Calculated properties

[r2SCAN meta-GGA] FeSi-type AlPt: energy of formation = -1.11 eV/atom; vs experiment: formation enthalpy = -199.9 kJ/mol (quoted from the de Boer and Pretorius compilations)
[HSE06 hybrid DFT] C₄H₂S₄ (P1): calculated band gap = 1.07 eV
[DFT (PBE)] AgFe2AsO6 (C2): calculated band gap = 0.88 eV
[r2SCAN meta-GGA] Ca₂Ge (Pnma): volume = 27.8 Å³/atom; vs experiment: Ca2Ge (P63mc): volume = 31.39 Å³/atom (diffraction)
[r2SCAN meta-GGA] BHS (P3m1): calculated band gap = 4.34 eV
[r2SCAN meta-GGA] SnYLi (F4̄3m): volume = 28.6 Å³/atom
[GW (G0W0 from r2SCAN)] Cd₂Ra₃O₃S₂ (R3m), start: r²SCAN: calculated band gap = 2.80 eV
[the learned potential PET-MAD (on structures that it relaxed and DFT didn't)] CaF₂ (Fm3̄m), ion: F, by: vacancy: migration barrier for F by vacancies, by a learned potential = 0.28 eV, migration barrier for F by vacancies in all three directions, by a learned potential = 0.28 eV
[r2SCAN meta-GGA] CoFe₃B₄ (Pmm2): volume = 7.9 Å³/atom
[r2SCAN meta-GGA] Ti₃La₂Tl₂O₁₀ (C2/m): energy of formation = -3.08 eV/atom
[r2SCAN+U+rVV10] Co2CrCl6 (C2/m): density = 3.30 g/cm³, energy above competing phases = 23 meV/atom
[DFT (PBE)] Sn₂Rh (I4/mcm): net moment = 0.00 μB/atom
[r2SCAN meta-GGA] MgSc₂As₂ (P4/mbm): volume = 19.4 Å³/atom
[optB86b-vdW] Sc₂YHoO₆ (Amm2): density = 6.18 g/cm³
[r2SCAN meta-GGA] TaMnBa₂O₆ (I4/mmm): net moment = 0.00 μB/atom
[r2SCAN+rVV10] Sb₃As (R3): density = 6.01 g/cm³, cohesive energy = 2.80 eV/atom
[DFT (PBE)] Li₅BrCl₄ (R3m): volume = 21.4 Å³/atom
[r2SCAN meta-GGA] Sn₃Zn₃La₂Ba (P6₃/mmc): net moment = 0.05 μB/atom
[r2SCAN meta-GGA] TlKTe (P6₃/mmc): net moment = 0.00 μB/atom
[r2SCAN+U fit to orders, mean field] PdFeNaF₆ (P312), transition: Néel: mean-field Néel temperature by the fit to orders = 23 K
[HSEsol] Cs4Sb2Br3Cl9 (Amm2): net moment = 0.00 μB/atom
[r2SCAN meta-GGA] NiMnSrAs₂ (P4/nmm): energy of formation = -0.82 eV/atom
[r2SCAN meta-GGA] TaMg₇N₂ (P6̄m2): volume = 17.1 Å³/atom
[DFT (PBE)] orthorhombic CrB: net moment = 0.00 μB/atom